Simulation summary

## tetragonal SnRuCa (space group No. 129)
PET-OMat-S (machine-learned potential) results
bulk modulus: 56 GPa

## cubic CaGeF6 (space group No. 225)
PET-MAD-S 1.6+D3(BJ) (machine-learned potential) results
shear modulus (Hill average): 25.82 GPa
Young's modulus (Hill average): 68.47 GPa
elastic constant C11: 175.5 GPa
elastic constant C12: 10.53 GPa
elastic constant C44: 8.64 GPa
Poisson's ratio (Hill average): 0.326

## bcc Sr
PET-OMAD-S (machine-learned potential) results
bulk modulus: 12 GPa
experimental value: Sr (Fm-3m): bulk modulus = 12 GPa

## orthorhombic Rh2Re (space group No. 63)
BEEF-vdW results
volume: 14.3 Å³/atom

## orthorhombic AlGa2InAs4 (space group No. 38), [100] axis strained uniaxially by -2%
LDA results
volume: 23.3 Å³/atom

## orthorhombic NbB (space group No. 62)
PBEsol results
bulk modulus: 279 GPa

## monoclinic Sc4SiGe3 (space group No. 8)
r2SCAN results
mean distance from Si to its 2 nearest neighbours: 2.525 Å
mean distance from Ge to its 2 nearest neighbours: 2.574 Å

## rhombohedral GaLiNiCa (space group No. 160), constrained to the SrNiLiGa lattice
LDA results
remark: doubtful
mean Fermi velocity: 4.241 10⁵ m/s

## rhombohedral HgMgNa2F6 (space group No. 146), [1-100] axis strained uniaxially by +0.5%
r2SCAN results
mean transverse strain: -0.195 %

## hexagonal Ni2CuAgO4 (space group No. 187)
PBEsol results
energy of formation: -0.68 eV/atom

## Sc2CSb (space group P63/mmc)
TM results
density of states within about 0.2 eV of the Fermi level: 0.281 states/eV per atom

## tetragonal Zn4S3Se (space group No. 115), at 8 gigapascals
r2SCAN results
static permittivity: 7.9

## monoclinic Ga2PSb (space group No. 12)
r2SCAN results
remark: doubtful: it includes the strain energy of another functional's geometry
energy of formation: 0.01 eV/atom

## monoclinic Cu2MgSiSe3Te (space group No. 8)
HSEsol+SOC results
theoretical smallest direct gap: 1.742 eV

## cubic AuNi4Yb (space group No. 216)
HSEsol results
theoretical band gap: 0.00 eV

## RhPt2Zn (space group I-4m2)
TM results
energy of formation: -0.24 eV/atom

## WAl (space group Fd-3m)
r2SCAN results
volume: 15.0 Å³/atom

## tetragonal Ni2PdWGe2 (space group No. 99)
r2SCAN results
density of states within about 0.2 eV of the Fermi level: 0.750 states/eV per atom

## MnSF (space group P3m1)
r2SCAN+rVV10 results
remark: not the ground state
lowest optical phonon at the zone centre (negative if imaginary): 173.2 cm⁻¹

## tetragonal GaInHf2 (space group No. 123)
PET-OMat-S (machine-learned potential) results
elastic constant C44: 70.99 GPa
Poisson's ratio (Hill average): 0.289
longitudinal speed of sound in a polycrystal: 3.879 km/s
transverse speed of sound in a polycrystal: 2.113 km/s
elastic Debye temperature: 258.4 K

## trigonal Bi4P2S3 (space group No. 164), constrained to the Bi4As2S3 lattice
TM results
theoretical band gap: 0.70 eV

## Al5P4Sb (space group Imm2), on the lattice of Ga5P4Sb
HSE06 results
theoretical smallest direct gap: 1.164 eV

## orthorhombic TaScN2O (space group No. 26)
MN12-SX results
theoretical smallest direct gap: 3.156 eV

## rhombohedral GeSi9 (space group No. 160)
PBEsol results
remark: without LO-TO splitting
top optical phonon: 503 cm-1